DFT results

When SrAl2O4 (space group Fd-3m) is calculated with LDA, the calculated Eg^dir is 3.651 eV. Experiment gives SrAl2O4 (P21) an optical gap of 6.5 eV (onset of fundamental absorption in VUV spectra). We ran r2SCAN on ordered Zn0.25Cd0.75S0.25Se0.5Te0.25 (space group Cm) (+3% [010] uniaxial strain, lateral dimensions fixed) and found that its strain-induced change in total energy is 5.945 meV/atom and its uniaxial stress (+ tensile, − compressive) is 2.237 GPa.